{"formula": "Br1 F3 Li2 Pd1", "sg": "Amm2", "xc": "SevenNet-0 (machine-learned potential)", "remark": "without LO-TO splitting", "highest zone-center phonon [cm⁻¹]": 434}
{"formula": "Mg2 S3 Zn1", "sg": "P6_3/mcm", "xc": "GGA-PBEsol", "remark": "without LO-TO splitting", "highest zone-center phonon [cm⁻¹]": 372}
{"formula": "P4 Pd4 Zr3", "sg": "I-42m", "xc": "r²SCAN", "remark": "without LO-TO splitting", "highest zone-center phonon [cm⁻¹]": 370}
{"formula": "Cu2 O3 Sr1", "sg": "Pmmn", "case": "-1.5% strain along [001], no Poisson relaxation", "xc": "r²SCAN", "remark": "doubtful: the result may have an error that comes from the set-up or the analysis; without LO-TO splitting", "highest zone-center phonon [cm⁻¹]": 597}
{"formula": "pyrite-type SnO2", "case": "+1% strain along [111], no Poisson relaxation", "lab value": "unstrained SnO2 (P42/mnm): highest zone-centre phonon 781 cm⁻¹ (Raman)", "xc": "N12", "remark": "without LO-TO splitting", "highest zone-center phonon [cm⁻¹]": 631}
{"formula": "Cd1 Pt1 Rh2", "sg": "Cmmm", "xc": "HSE", "remark": "without LO-TO splitting", "highest zone-center phonon [cm⁻¹]": 241}
{"formula": "As1 P1 S4 Sc6", "sg": "C2/m", "xc": "PET-MAD-S 1.6 (machine-learned potential)", "remark": "without LO-TO splitting", "highest zone-center phonon [cm⁻¹]": 334}
{"formula": "Al1 Cu1 Ni1 Ti1", "sg": "F-43m", "case": "P = 8 GPa", "xc": "r²SCAN", "remark": "without LO-TO splitting", "highest zone-center phonon [cm⁻¹]": 341}
{"formula": "ordered Hg0.25Cd0.75O", "sg": "Pmmm", "case": "-1.5% [010] uniaxial strain", "xc": "r²SCAN", "remark": "without LO-TO splitting", "highest zone-center phonon [cm⁻¹]": 412}
{"formula": "Al2 Cu1 I1 Se3", "sg": "Cm", "case": "P = 4 GPa", "xc": "r²SCAN", "remark": "without LO-TO splitting", "highest zone-center phonon [cm⁻¹]": 409}
{"formula": "C2 Ta2 Ti1", "sg": "Immm", "case": "lattice fixed to that of HfTa2C2", "xc": "HSE", "remark": "without LO-TO splitting", "highest zone-center phonon [cm⁻¹]": 643}
{"formula": "B2 N1 P1", "sg": "P-4m2", "case": "P = 2 GPa", "xc": "GFN1-xTB (tight binding)", "remark": "without LO-TO splitting", "highest zone-center phonon [cm⁻¹]": 916}
{"formula": "Ba1 Cu1 Fe1 O5 Y1", "sg": "P4mm", "case": "+1% [001] uniaxial strain", "lab value": "unstrained Ba1 Cu1 Fe1 O5 Y1 (alloy, P4/mmm): highest zone-centre phonon 675 cm⁻¹ (300 K, Raman)", "xc": "PET-OMat-S (machine-learned potential)", "remark": "not the ground state; without LO-TO splitting", "highest zone-center phonon [cm⁻¹]": 599}
{"formula": "In1 Pt5", "sg": "P-62m", "case": "-0.8% biaxial strain parallel to (0001)", "xc": "HSE", "remark": "without LO-TO splitting", "highest zone-center phonon [cm⁻¹]": 179}
{"formula": "Ca1 Fe1 Pt1 Si2", "sg": "I-4m2", "xc": "HSE", "remark": "without LO-TO splitting", "highest zone-center phonon [cm⁻¹]": 417}
{"formula": "Al7As5Sb2", "sg": "R3m", "xc": "HSE", "remark": "without LO-TO splitting", "highest zone-center phonon [cm⁻¹]": 388}
{"formula": "Nb2 P3 Ta1", "sg": "I4_1md", "xc": "r²SCAN", "remark": "without LO-TO splitting", "highest zone-center phonon [cm⁻¹]": 397}
{"formula": "Cu3 Nb2 O8", "sg": "P-1", "lab value": "highest zone-centre phonon 886 cm⁻¹ (powder, 295 K, Raman)", "xc": "GGA-PBEsol", "remark": "not the ground state; without LO-TO splitting", "highest zone-center phonon [cm⁻¹]": 767}
{"formula": "Mg2 Si2 Sr1", "sg": "I4/mmm", "xc": "GGA-PBEsol", "remark": "without LO-TO splitting", "highest zone-center phonon [cm⁻¹]": 381}
{"formula": "Mo1 Nb1 Se3 Te1", "sg": "P3m1", "xc": "r2SCAN+D3(BJ)", "remark": "without LO-TO splitting", "highest zone-center phonon [cm⁻¹]": 310}
{"formula": "Cu1 F3", "sg": "P6_322", "xc": "GGA-PBEsol", "remark": "without LO-TO splitting", "highest zone-center phonon [cm⁻¹]": 519}
{"formula": "Au1 Ca1 P1 Sr1", "sg": "F-43m", "xc": "MACE-MPA-0 (machine-learned potential)", "remark": "without LO-TO splitting", "highest zone-center phonon [cm⁻¹]": 145}
{"formula": "As5 B1 Ga4", "sg": "R3m", "case": "+0.5% [11-20] uniaxial strain", "xc": "r²SCAN", "remark": "without LO-TO splitting", "highest zone-center phonon [cm⁻¹]": 636}
{"formula": "Cd2 Ga2 S5", "sg": "P-3m1", "case": "lattice fixed to that of Mg2Ga2S5", "xc": "PET-OMAD-S+D3(BJ) (machine-learned potential)", "remark": "without LO-TO splitting", "highest zone-center phonon [cm⁻¹]": 463}